According to GGA-PBE, Sn substituting for In (next to 1 S and 3 Te) in In2Te2S (Cm) (1 in 12) has a cell parameter a of 14.28 angstrom, a lattice constant b of 4.268 angstrom, a unit-cell edge length c of 6.234 angstrom, a doped-site bond distance d_avg, averaged over the 4 nearest neighbours of 2.849 angstrom and an atomic volume change ΔΩ/Ω_0 of 0.191 %.
According to GGA-PBEsol, a substitutional sulfur impurity at the arsenic site in cubic ordered SnAs0.75P0.25 (Pm-3m, cubic) (1 in 12) has a cell parameter a of 5.669 angstrom, a doped-site bond distance d_avg, averaged over the 6 nearest neighbours of 2.839 angstrom and an atomic volume change ΔΩ/Ω_0 of -0.192 %.
At the r²SCAN level, a substitutional cadmium impurity in face-centered cubic nickel (1 in 27) (remark: doubtful: it includes the strain energy of another functional's geometry) shows a substitution energy of 1.16 eV.
At the LDA level, moganite (silica) (C2/c, monoclinic) shows a calculated band-gap energy of 5.73 eV. When SiO2 (amorphous, fused silica) is measured, the band gap is 9.0 eV (298 K).
At the PBE+D3(BJ) level, a sheet of Ga6Te5Se (remark: doubtful) shows an electron affinity (EA) of 3.80 eV.
At the GGA-PBEsol level, a (001)-oriented monoclinic hafnium diselenide surface (P2_1/c, monoclinic) (12.9 Å film) shows a calculated band-gap energy of 0.90 eV. When bulk HfSe2 (1T) is measured, the band gap is 1.1 eV (indirect).
At the GGA-PBE level, a (100)-oriented orthorhombic MgAl2 surface (Cmcm, orthorhombic) (8.3 Å film) shows an average nearest-neighbor distance ⟨d_NN⟩ of 2.874 angstrom, an extent of the slab's atomic coordinates along the surface normal of 6.935 angstrom and a shortest interatomic distance of 2.833 angstrom.
At the GGA-PBE level, a neutral vacant zinc site in tetragonal K3ZnH5 (I4/mcm, tetragonal) (36-atom cell) shows a total spin moment per cell of 2 μ_B and a maximum spin magnetic moment on a single atom of 0.211 μ_B.
According to AM05, B1 lead selenide has a speed of sound (longitudinal, polycrystalline) of 3.297 km s⁻¹, an isotropic aggregate V_S of 1.879 km s⁻¹ and a Debye temperature from elastic wave velocities of 201.6 K. Experiment gives PbSe (Fm-3m) a longitudinal speed of sound of 3200 m/s (300 K, ultrasonic pulse-echo), a transverse speed of sound of 1750 m/s (300 K, ultrasonic pulse-echo) and a Debye temperature of 153 K (rock salt, ceramic, calorimetric, low-temperature heat capacity).
According to PET-OMAD-S (machine-learned potential), a (010)-oriented orthorhombic Ta3CN2 surface (Imm2, orthorhombic) (9.0 Å film) has a surface energy of 3.46 J m⁻².
At the HSE level, a sheet of ScBiSb2Te6 (Cm) (3 layers) shows a calculated direct band gap of 0.335 eV.
At the GGA-PBEsol level, monoclinic TiIrSi2 (P2_1/m, monoclinic) shows a density of electronic states g(E) within roughly 0.4 eV on either side of the Fermi level of 0.558 states/eV per atom.